At the HISS level, monoclinic Ni2TaPO7 (Cm) (remark: not the ground state; without LO-TO splitting) shows a highest Γ-point phonon frequency of 1151 1/cm. At the PET-OMAD-S (machine-learned potential) level, orthorhombic YRh2B2 (Fddd) (remark: without LO-TO splitting) shows a highest Γ-point phonon frequency of 794 1/cm. At the PET-OMat-S (machine-learned potential) level, AlInGaBAs4 (Pm) (remark: without LO-TO splitting) shows a highest Γ-point phonon frequency of 544 1/cm. According to MACE-MPA-0 (machine-learned potential), monoclinic Hg2Pd3 (C2/m) (remark: without LO-TO splitting) has a highest Γ-point phonon frequency of 146 1/cm. According to PET-OMAD-S+D3(BJ) (machine-learned potential), HfSn2S3Se3 (P3m1) (remark: without LO-TO splitting) has a highest Γ-point phonon frequency of 332 1/cm. At the PET-MAD-S 1.6 (machine-learned potential) level, tetragonal CsCaBN2 (I-4m2) (remark: without LO-TO splitting) shows a highest Γ-point phonon frequency of 1632 1/cm. According to r2SCAN+D3(BJ), Mo2SeTe3 (Pm) (remark: without LO-TO splitting) has a highest Γ-point phonon frequency of 316 1/cm. At the SevenNet-l3i5 (machine-learned potential) level, In5N4P (R3m) (remark: without LO-TO splitting) shows a highest Γ-point phonon frequency of 532 1/cm. In the lab, SrO2 (I4/mmm) at ambient pressure shows a highest zone-centre phonon of 865 cm⁻¹ (powder, Raman). According to DFT (PBEsol), monoclinic strontium dioxide (C2/c) (under an applied pressure of 10 GPa) (remark: without LO-TO splitting) has a highest Γ-point phonon frequency of 982 1/cm. At the DFT (PBEsol) level, WPt2 (Immm) (+3% biaxial strain in the (001) plane, other dimensions held) (remark: without LO-TO splitting) shows a highest Γ-point phonon frequency of 178 1/cm. According to DFT (PBEsol), monoclinic CaMgLuWO6 (Cm) (lattice parameters set to CaMgScWO6 values) (remark: without LO-TO splitting) has a highest Γ-point phonon frequency of 824 1/cm. At the HSE06 hybrid DFT level, CrB-type vanadium monoboride (Cmcm) ([010] axis strained uniaxially by -1.6%) (remark: without LO-TO splitting) shows a highest Γ-point phonon frequency of 792 1/cm. At the rev-vdW-DF2 level, rock-salt ScS (Fm-3m) (-2.25% uniaxial strain along [001]) (remark: without LO-TO splitting) shows a highest Γ-point phonon frequency of 370 1/cm. At the r2SCAN meta-GGA level, rhombohedral Ba2AgGa (R3m) (remark: without LO-TO splitting) shows a highest Γ-point phonon frequency of 146 1/cm. According to r2SCAN+rVV10, Sn3S4Te2 (P-3m1) (remark: without LO-TO splitting) has a highest Γ-point phonon frequency of 322 1/cm. According to HSE06 hybrid DFT, Ba2Ag2SeTeF2 (P4mm) (+3% biaxial strain in the (100) plane) (remark: without LO-TO splitting) has a highest Γ-point phonon frequency of 242 1/cm. At the PET-OMAD-S (machine-learned potential) level, tetragonal In4AlAs5 (I-4m2) (remark: without LO-TO splitting) shows a highest Γ-point phonon frequency of 337 1/cm. At the MACE-MPA-0 (machine-learned potential) level, trigonal In2Al4Sb3As3 (P3m1) (remark: without LO-TO splitting) shows a highest Γ-point phonon frequency of 312 1/cm. When RbAgC2 (P4/mmm) is measured, the highest zone-centre phonon is 1961 cm⁻¹ (powder, Raman). At the vdW-DF2 level, tetragonal RbAgC2 (P4/mmm) (remark: without LO-TO splitting) shows a highest Γ-point phonon frequency of 1960 1/cm. According to PET-OMAD-S (machine-learned potential), orthorhombic VTa2NbC4 (Pmmm) (remark: without LO-TO splitting) has a highest Γ-point phonon frequency of 736 1/cm. At the MACE-MPA-0 (machine-learned potential) level, cubic ZrPtCuAl (F-43m) (remark: without LO-TO splitting) shows a highest Γ-point phonon frequency of 245 1/cm. At the MACE-MPA-0 (machine-learned potential) level, rhombohedral Y6BiO12 (R-3) ([0001] axis strained uniaxially by -2.4%) (remark: without LO-TO splitting) shows a highest Γ-point phonon frequency of 618 1/cm. According to DFT (PBEsol), tetragonal Sr2Fe2OSe2F2 (I4/mmm) (under an applied pressure of 4 GPa) (remark: without LO-TO splitting) has a highest Γ-point phonon frequency of 482 1/cm. At the SevenNet-l3i5 (machine-learned potential) level, ZnAsS (Pmn21) (remark: without LO-TO splitting) shows a highest Γ-point phonon frequency of 348 1/cm. According to MACE-MPA-0 (machine-learned potential), Al4PAs2Sb (R3m) (remark: without LO-TO splitting) has a highest Γ-point phonon frequency of 424 1/cm. At the DFT (PBEsol) level, tetragonal CsK3Te2 (P-4m2) (remark: without LO-TO splitting) shows a highest Γ-point phonon frequency of 122 1/cm. According to DFT (PBEsol), rhombohedral CuGeAsTe (R3m) (remark: without LO-TO splitting) has a highest Γ-point phonon frequency of 245 1/cm. According to r2SCAN meta-GGA, BaTiWO6 (P312) (remark: without LO-TO splitting) has a highest Γ-point phonon frequency of 806 1/cm. In experiments on unstrained BaO (Fm-3m), the highest zone-centre phonon is 146 cm⁻¹ (infrared TO mode). At the DFT (PBEsol) level, rock-salt barium monoxide (Fm-3m) (applied [001]–[110] shear of +4.5%) (remark: without LO-TO splitting) shows a highest Γ-point phonon frequency of 79 1/cm. According to HSE06 hybrid DFT, hexagonal tungsten diarsenide (P6422) (remark: without LO-TO splitting) has a highest Γ-point phonon frequency of 251 1/cm. At the HSE06 hybrid DFT level, tetragonal NbAu4 (I4/m) ([001] axis strained by -2.4%, remaining dimensions unchanged) (remark: without LO-TO splitting) shows a highest Γ-point phonon frequency of 173 1/cm. According to DFT (PBEsol), TaNi3 (Pm-3n) (remark: without LO-TO splitting) has a highest Γ-point phonon frequency of 377 1/cm.